DFT results

| crystal | symmetry | system | method | remark | result | experimental value |
|---|---|---|---|---|---|---|
| Os4Pt5 | I4/mmm | - | PBEsol | - | formation enthalpy 0.1 eV per atom | - |
| ClI2Li3 | No. 44 | - | LDA | - | conduction-band effective mass 0.39 m_e | - |
| 18R-SZn | - | - | B1WC | - | calculated band gap 3.3 eV | SZn (β, F-43m): band gap 3.54 eV (300 K) |
| Mg2P3Sb | No. 36 | - | r2SCAN | - | hole effective mass (harmonic mean over directions) 0.368 m_e; G_Hill 24.30 GPa; aggregate Young's modulus Y (VRH) 64.02 GPa; ν_VRH 0.317; longitudinal sound velocity vl (polycrystalline) 5.569 km s⁻¹ | - |
| Co7Mn | No. 225 | at 3 GPa | r2SCAN | - | net magnetization 2.0 μB/atom | - |
| CS2 | P42/mnm | at 6 GPa | PET-OMAD-S+D3(BJ) (machine-learned potential) | without LO-TO splitting | highest phonon wavenumber at q = 0 (without LO–TO splitting) 1523 cm-1 | CS2 (Cmce) at ambient pressure: highest zone-centre phonon 1530 cm⁻¹ (ATR infrared) |
| β-MgMoO4 | C2/m | -0.75% biaxial strain in the (001) plane | PET-OMAD-S (machine-learned potential) | - | average volume per atom 13 Å³/atom | unstrained MgMoO4 (C2/m): volume 13.23 Å³/atom (293 K, diffraction) |
| ZrSn2 | P6422 | - | vdW-DF2 | doubtful: it includes the strain energy of another functional's geometry | formation enthalpy 0.0 eV per atom | - |
| Al3SSe2 | No. 156 | at 3 GPa | rev-vdW-DF2 | - | average volume per atom 22 Å³/atom | - |
| AlGaSb2 | No. 186 | - | rev-vdW-DF2 | - | formation enthalpy 0.1 eV per atom | - |
| MgSe2Zn | No. 123 | - | HSE06 | doubtful: it includes the strain energy of another functional's geometry | formation enthalpy -1.0 eV per atom | - |
| PdCu | R-3m | at 6 GPa | rSCAN | - | average volume per atom 13 Å³/atom | PdCu (Pm-3m) at ambient pressure: volume 13.34 Å³/atom (diffraction) |
| Fe3Ir2Ni5 | No. 156 | - | r2SCAN | - | net magnetization 1.3 μB/atom | - |
| Ac2O3 | P-3m1 | -3% biaxial strain in the (0001) plane | OFR2 | - | conduction-band effective mass 0.32 m_e | - |
| KBiSTe | Cm | - | PBEsol | - | average volume per atom 32 Å³/atom | - |
| Ag5F4I | No. 87 | with the lattice vectors of Ag5F4Br | HSE06 | - | threshold energy for strong absorption (10 per micrometer) 3.687 eV; reflectivity R(λ = 589 nm) 15.12 %; refractive index at 589 nm 2.272; k (589 nm) 0.030; refractive index at 193 nm 1.781; k (193 nm) 1.080 | - |